DFT results

Measurements on unstrained PtGe (Pnma) find a volume of 16.08 Å³/atom (diffraction). r2SCAN gives orthorhombic platinum monogermanide (+0.75% biaxial strain parallel to (100)) an atomic volume of 16.5 Å³ per atom. PBEsol gives L12 FePd$_{3}$ an atomic volume of 14.0 Å³ per atom. rev-vdW-DF2 predicts that Zr$_{4}$C$_{2}$SbTe [No. 187] has an atomic volume of 18.3 Å³ per atom. Experiment gives B6P (R-3m) a band gap of 3.35 eV. LDA gives boron subphosphide [No. 166] a computed energy band gap of 2.44 eV. rVV10 predicts that ordered Hf$_{0.5}$Zr$_{0.5}$STe [No. 164] (+0.5% biaxial strain parallel to (0001)) has an atomic volume of 27.0 Å³ per atom. PBEsol gives MgY$_{3}$N [No. 221] (-3% biaxial strain parallel to (001)) a minimum optical phonon frequency ω$_{min}$ at the Γ point (imaginary modes negative) of 118.2 cm^-1. MACE-MPA-0 (machine-learned potential) predicts that Mo$_{3}$Rh [No. 71] has an atomic volume of 15.4 Å³ per atom. AM05 predicts that Ti$_{3}$NbCN$_{3}$ [No. 25] has a N(E) within ~0.2 eV of E$_{F}$ of 0.392 states/eV per atom. DD-r2SCANH+SOC predicts that KAgF$_{2}$ [No. 166] has a computed E$_{g}$^dir of 7.807 eV. optB86b-vdW gives Ni4NbWAl6 [C2/m] a N(E) within ~0.4 eV of E$_{F}$ of 0.583 states/eV per atom. TPSSh predicts that HgZnCdSe$_{3}$ [No. 9] (uniaxial strain ∥ [010]: -1%) has a computed energy band gap of 0.97 eV. r2SCAN gives Sr$_{2}$Pt$_{3}$Sn [No. 166] a formation enthalpy of -0.89 eV per atom.